DFT results

| crystal | space group | case | theory | remark | result | measured |
|---|---|---|---|---|---|---|
| C5NbTa2W2 | R-3m, #166 | - | LAK | - | calculated energy band gap 0.00 eV | - |
| MoN5Ti4 | R-3m, #166 | - | WC | - | calculated energy band gap 0.00 eV | - |
| Ba2O6TaTi | P4/mmm, #123 | - | DFT-PBE | - | volume 13.6 Å^3/atom | - |
| AgAu | R-3m, #166 | - | DFT-PBE | doubtful: it includes the strain energy of another functional's geometry | formation energy from the elements -0.01 eV atom⁻¹ | Ag0.5Au0.5 (alloy, Fm-3m): formation enthalpy -0.95 kcal/mol (solid solution) |
| NiW | P4/mmm, #123 | lattice parameters set to NiFe values | DFT-r2SCAN | - | total magnetic moment per atom 0.00 μB per atom | - |
| O2PbSn | P4mm, #99 | uniaxial strain ∥ [001]: -1% | GLLB-SC | - | CBM effective mass 0.29 m₀ | - |
| Bi2S | P-3m1 | - | PBE+D3 | - | D(E) averaged from about 0.4 eV below to about 0.4 eV above E_F 0.364 states/eV per atom | - |
| rock-salt AgBr | Fm-3m | - | PBE0@PBE | - | calculated minimum vertical band gap 4.255 eV | AgBr (phase not stated): smallest direct gap 4.44 eV (4.2 K, exciton peak plus binding energy, optical absorption) |
| MoN2W | Pmm2, #25 | (100) in-plane biaxial strain of -2% | DFT-r2SCAN | - | volume 9.9 Å^3/atom | - |
| cristobalite-type aluminum phosphate | I-4, #82 | - | DFT-PBE | - | formation energy from the elements -2.67 eV atom⁻¹ | AlPO4 (hexagonal, P3121): formation enthalpy -1733 kJ/mol (298 K) |
| tungsten trisulfide (WS3) | P4/nmm, #129 | - | PET-MAD-S 1.6 (machine-learned potential) | - | wavenumber of the lowest-lying optical phonon at the Brillouin zone centre (negative if imaginary) -106.6 cm⁻¹ | - |
| HfNiSi4Ti2 | Pm, #6 | - | PET-OMat-S (machine-learned potential) | - | volume 14.8 Å^3/atom | - |
| W2MoReSe8 | Pm | - | DFT-PBEsol | doubtful: it includes the strain energy of another functional's geometry | formation energy from the elements -0.48 eV atom⁻¹ | - |
| SSeZn2 | P3m1, #156 | -3.6% biaxial strain parallel to (0001), zero out-of-plane strain | DFT-r2SCAN | - | average nearest-neighbor distance ⟨d_NN⟩ 2.321 Å; smallest first-neighbour distance of selenium 2.365 Å; longest Se bond length in the first coordination shell 2.403 Å | - |
| niobium pentoxide (Nb2O5) | Cmmm, #65 | uniaxial strain ∥ [100]: +1.2% | SevenNet-l3i5 (machine-learned potential) | - | volume 14.5 Å^3/atom | unstrained Nb2O5 (C2/c): volume 11.91 Å³/atom (diffraction) |
| NbO4Sb | Cmmm, #65 | - | DFT-PBEsol | without LO-TO splitting | highest optical phonon frequency at Γ 674 cm⁻¹ | - |
| N3Sc2Y | P-3m1, #164 | (0001) in-plane biaxial strain of -2.4% | MACE-MPA-0+D3(BJ) (machine-learned potential) | - | volume 11.9 Å^3/atom | - |
| GeSi3Sn2 | Imm2, #44 | - | PW91+SOC | - | D(E) averaged from about 0.2 eV below to about 0.2 eV above E_F 0.068 states/eV per atom | - |
| 2H-WSSe | P63mc | -1% biaxial strain in the (0001) plane | GFN1-xTB (tight binding) | - | volume 17.5 Å^3/atom | - |
| B2FeNi | I-4m2, #119 | - | DFT-PBEsol | - | lattice parameter along the a axis 2.926 Å; lattice parameter c 14.56 Å; crystal density 7.256 g/cm3; average nearest-neighbor distance ⟨d_NN⟩ 1.939 Å; smallest first-neighbour distance of boron 1.800 Å; longest B bond length in the first coordination shell 1.800 Å | - |
| AgW4 | I4/mmm, #139 | - | EAM (force field) | - | elastic stiffness coefficient c44 141.0 GPa; VRH Poisson's ratio 0.309; longitudinal sound velocity v_l (polycrystalline) 4.892 km/s; v_t (polycrystal) 2.570 km/s; Debye temperature (elastic) 336.9 K | - |
| HfO4Sn | P4/mmm, #123 | - | PET-OMat-S+D3(BJ) (machine-learned potential) | - | volume 11.0 Å^3/atom | - |
| WMo2VS8 | Pm | - | PBE+D3(BJ) | - | formation energy from the elements -0.83 eV atom⁻¹ | - |
| GeN4Sn2 | Pm, #6 | - | DFT-PBEsol | doubtful: it includes the strain energy of another functional's geometry | formation energy from the elements 0.15 eV atom⁻¹ | - |